NiB4 [R-3m], (11-20) surface, 8.7 Å film
functional: GGA-PBEsol
density of states within about 0.2 eV of the Fermi level: 0.214 states/eV per atom

Zn3Si2GeC3S3 [P31m]
functional: PET-OMat-S (machine-learned potential)
bulk modulus: 117 GPa

Y3Ru3Zn8 [C2/m], neutral Y vacancy (12-fold site), 28-atom cell
functional: SG4
density of states within about 0.4 eV of the Fermi level: 0.642 states/eV per atom

RbCuC2 [P42/mmc], strontium at the rubidium position (Sr_Rb), site fraction 1/8
functional: HSE06 hybrid DFT
calculated widest gap near the Fermi level: 2.910 eV
calculated gap between filled and empty levels: 0.000 eV

Ga2AlN3 [P-4m2], neutral vacant gallium site (Va_Ga) (site 1 of 3), 48-atom host supercell
functional: GGA-PBEsol
remark: doubtful: the cell, or its vacuum, may be too small for this result
calculated widest gap near the Fermi level: 1.096 eV
calculated gap between filled and empty levels: 0.296 eV
expt.: Ga2AlN3 (alloy, P63mc): band gap = 4.09 eV (film, photoluminescence peak)

lithium phosphate (Li3PO4) [I-42m]
functional: DFT-LDA
mean electron mass: 0.64 electron masses

MgAu4Zn2Al [R-3m], (10-10) surface plane, 6.5 Å thick layer
functional: SG4
remark: doubtful: it includes the strain energy of another functional's geometry
surface energy: 1.19 J/m²

melilite-type Be2Y2SiO7, neutral beryllium-on-silicon antisite defect (Be_Si), 48-atom host supercell, chemical potentials taken from the elemental phases
functional: PET-OMat-S (machine-learned potential)
defect formation energy: 5.27 eV

Zr4FeCo [I422], neutral Zr vacancy, 24-atom cell
functional: r2SCAN meta-GGA
density of states within about 0.4 eV of the Fermi level: 0.992 states/eV per atom

Ru4BeSn7 [Cm], near pair
functional: r2SCAN meta-GGA
remark: doubtful
interaction energy of the pair (negative for attraction): -0.357 eV

BaSn5Te6 [C2/m], (010) surface plane, 6.8 Å thick layer
functional: r2SCAN meta-GGA
mean distance to the nearest neighbour: 3.122 Å
distance between the film's outermost nuclei: 4.591 Å
shortest distance between two atoms: 3.091 Å

Mo2MnV2Co [C2/m]
functional: PET-OMat-S (machine-learned potential)
transverse speed of sound in a polycrystal: 2.795 km/s
elastic Debye temperature: 396.5 K

RuCo2Al3 [P4/mmm], (110) surface plane, 4.1 Å thick layer
functional: HSE06 hybrid DFT
calculated band gap: 0.00 eV

TaMoTe4 [Pmn21], sheet, 2 layers
functional: r2SCAN+D3(BJ)
remark: doubtful
work function: 5.04 eV

Ba2Sr2SO3 [I4/mmm]
functional: GGA-PBEsol
mean electronic relative permittivity: 4.464
long-wavelength refractive index (mean over directions): 2.113

HfPdCuSi2 [I-4m2], (100) surface plane, 7.5 Å thick layer
functional: HSE12s
work function: 4.27 eV

NaTlCl4 [I41/a]
functional: PBEsol0
calculated band gap: 4.03 eV

CuGe [P63/mmc], neutral copper-on-germanium antisite defect (Cu_Ge), 32-atom host supercell
functional: DFT-LDA
density of states within about 0.4 eV of the Fermi level: 0.329 states/eV per atom

IrPt3 [Pm-3m], neutral interstitial hydrogen (H_i), 32-atom host supercell
functional: DFT-LDA
density of states within about 0.4 eV of the Fermi level: 1.382 states/eV per atom

InGaP2 [P-4m2], neutral vacant phosphorus site (Va_P) (site 4 of 4), 32-atom host supercell, chemical potentials taken from the elemental phases
functional: HSE06 hybrid DFT
remark: doubtful: it includes the strain energy of another functional's geometry
defect formation energy: 3.47 eV

CeAgCd2 [Fm-3m], (110) surface plane, 5.0 Å thick layer
functional: GGA-PBEsol
work function: 3.53 eV

Fe6AlGaSi4 [P6/mmm]
functional: DFT-LDA
density of states within about 0.4 eV of the Fermi level: 0.688 states/eV per atom
spin polarisation near the Fermi level: -49.99 %
shear modulus (Hill average): 107.0 GPa
Young's modulus (Hill average): 270.8 GPa
elastic constant C11: 351.8 GPa
elastic constant C12: 141.6 GPa

RbCuO [I4/mmm], zinc at the copper position (Zn_Cu), site fraction 1/12
functional: r2SCAN+D3(BJ)-ATM
substitution energy: 0.78 eV

Mn2FePdNi2 [P4mm]
functional: r2SCAN meta-GGA
net moment: 2.14 μB per atom

AuCuSn2 [P3m1]
functional: DFT-LDA
density of states within about 0.4 eV of the Fermi level: 0.352 states/eV per atom

TbPd2Sn [Fm-3m]
functional: GGA-PBEsol
net moment: 1.49 μB per atom

MgNi6As4 [P-6m2]
functional: DFT-LDA
calculated band gap: 0.00 eV

In3GaN2As2 [Cm], (010) surface, 7.7 Å film
functional: HISS
ionization potential: 5.79 eV

YPdTl [P31m]
functional: rev-vdW-DF2
density of states within about 0.4 eV of the Fermi level: 0.619 states/eV per atom

Rb2LaBiS4 [P2/m], neutral vacant sulfur site (Va_S) (next to 1 Bi and 2 La), 32-atom host supercell
functional: SOGGA
calculated gap between filled and empty levels: 0.914 eV

TiTa3Mo4 [P4/mmm], Hf substituting for Ta (site 2 of 3), 1 in 12
functional: PET-OMat-S (machine-learned potential)
substitution energy: 0.49 eV

Pd7SnGe2 [Fmmm]
functional: DFT-LDA
density of states within about 0.4 eV of the Fermi level: 0.339 states/eV per atom